First-principles data

PET-OMat-S (machine-learned potential) run on rhombohedral ordered ZnS0.8Se0.2 (space group R3m) finished: volume = 20.9 Å³/atom
SevenNet-0 (machine-learned potential) run on tetragonal potassium tetrafluoroaluminate (space group I-4m2) finished: volume = 16.5 Å³/atom; vs measured: KAlF4 (P4/mbm): volume 13.05 Å³/atom (diffraction)
RPBE run on ScAlN2 (space group P4/mmm) finished: volume = 10.4 Å³/atom
DFT-r2SCAN run on tetragonal Cu1 O4 Sr2 (space group I4/mmm) finished: volume = 13.0 Å³/atom
rev-vdW-DF2 run on monoclinic Br4 Cd1 Sn1 (space group C2/m) finished: volume = 31.5 Å³/atom
MACE-MPA-0 (machine-learned potential) run on triclinic Ge2 O8 Si1 Sn1 (space group P-1) finished: volume = 9.9 Å³/atom
EAM (force field) run on cubic iron (space group Fm-3m) finished: volume = 11.7 Å³/atom; vs measured: Fe (Im-3m): volume 11.76 Å³/atom (298 K, diffraction)
BLYP+D3(BJ) run on cubic Au1 Na3 O1 (space group Pm-3m) finished: volume = 17.5 Å³/atom
RPBE run on cubic K2 Nb1 O6 Sb1 (space group Fm-3m) finished: volume = 13.5 Å³/atom
DFT-PBEsol run on rhombohedral C1 Si1 V2 (space group R-3m) finished: volume = 11.3 Å³/atom
DFT-PBE run on trigonal ordered Ga0.75Al0.25N (space group P3m1) finished: volume = 11.5 Å³/atom
revPBE run on rhombohedral BST50 (space group R3m) finished: volume = 13.2 Å³/atom
DFT-PBE run on cubic Ga4 N3 P1 (space group P-43m) finished: volume = 13.8 Å³/atom
Stillinger-Weber (force field) run on monoclinic S1 Se3 Te2 Zn6 (space group C2) finished: volume = 24.2 Å³/atom
SevenNet-0 (machine-learned potential) run on monoclinic Al2 As1 Ga2 N3 (space group Cm) finished: volume = 13.9 Å³/atom
DFT (LDA) run on α-tin (space group Fd-3m) finished: volume = 33.9 Å³/atom; vs measured: volume 34.19 Å³/atom (diffraction)
DFT-PBEsol run on rhombohedral Al1 In1 O3 (space group R32) finished: volume = 10.6 Å³/atom
DFT-PBE run on orthorhombic hafnium (space group Cmcm) finished: volume = 22.4 Å³/atom; vs measured: Hf (P63/mmc): volume 22.35 Å³/atom (diffraction)
PET-OMAD-S (machine-learned potential) run on rhombohedral C1 Ge4 Si5 (space group R3m) finished: volume = 18.9 Å³/atom
PET-OMAD-S (machine-learned potential) run on GaAl3N4 (space group Pm) finished: volume = 10.7 Å³/atom
PBE+D3(BJ) run on WMoO4 (space group Cm) finished: volume = 11.4 Å³/atom
MACE-MPA-0 (machine-learned potential) run on Rb2Cu2Ti2P3N (space group Fmm2) finished: volume = 23.3 Å³/atom
SevenNet-0 (machine-learned potential) run on monoclinic Fe6 Mn1 (space group C2/m) finished: volume = 11.2 Å³/atom
DFT-PBEsol run on tetragonal Ge1 Mo1 Si1 (space group I4mm) finished: volume = 14.0 Å³/atom
DFT-r2SCAN run on monoclinic Hf2 O16 Sn1 Ti4 Zr1 (space group C2) finished: volume = 10.7 Å³/atom
DFT-PBEsol run on orthorhombic K1 Rb1 S3 (space group Cmc21) finished: volume = 27.5 Å³/atom
PET-OMat-S (machine-learned potential) run on hexagonal C1 Nb1 P1 Ta1 (space group P-6m2) finished: volume = 16.6 Å³/atom
MACE-MPA-0+D3(BJ) (machine-learned potential) run on monoclinic Bi1 Sb1 Se1 Te2 (space group Pm) finished: volume = 31.1 Å³/atom
rVV10 run on orthorhombic Mo1 Se1 Te1 (space group Pnma) finished: volume = 24.3 Å³/atom
DFT-r2SCAN run on monoclinic As3 N1 Nb4 (space group C2) finished: volume = 16.1 Å³/atom
DFT-PBE run on Si8GeC7 (space group Pm) finished: volume = 12.1 Å³/atom
r2SCAN+rVV10 run on cubic ordered IrAl0.75Ga0.25 (space group Im-3m) finished: volume = 13.5 Å³/atom